Calculated properties

- rhombohedral ZnMn2SnO6 (R3): DFT (r2SCAN) directionally averaged hole effective mass (harmonic mean) 0.664 m0, largest on-site spin moment 4.077 μ_B
- tetragonal YPtAuAg (I-4m2), ε_[001] = +0.5%, uniaxial: PET-OMat-S (machine-learned potential) volume per atom 19.1 Å^3/atom
- orthorhombic GaAl2N3 (Imm2), under 20 GPa pressure: WC theoretical VBM–CBM gap 3.27 eV [measured: GaAl2N3 (alloy, P63mc): band gap 4.87 eV (film, optical transmittance and reflectance)]
- delafossite AgAlO2 (R-3m), at 6 GPa: hybrid DFT (HSE06) theoretical lowest direct bandgap 4.153 eV
- Co2HfGa (P4/mmm): r2SCAN+SOC DOS within ~0.2 eV of EF 0.611 states/eV per atom
- cubic FrAt (francium astatide) (Pm-3m): SCAN+rVV10 volume per atom 52.1 Å^3/atom
- Mg4IrCu (I422): HSE12s DOS within ~0.2 eV of EF 0.150 states/eV per atom
- chalcopyrite CuInSe2 (I-42d): SOGGA volume per atom 23.8 Å^3/atom [measured: volume 24.29 Å³/atom (diffraction)]
- monoclinic La2Ba2S3OCl2 (Pm): DFT (PBEsol) (remark: without LO-TO splitting) highest phonon wavenumber at q = 0 (without LO–TO splitting) 375 cm-1
- rhombohedral Sn7STe6 (R-3m): SevenNet-0 (machine-learned potential) wavenumber of the lowest-lying optical phonon at the Brillouin zone centre (negative if imaginary) -63.15 cm-1
- Mg2CdZnTe4 (I-4): DFT (PBEsol) E_form -0.60 eV per atom
- Ti6AlGaC2 (Fm-3m): HSEsol theoretical VBM–CBM gap 0.00 eV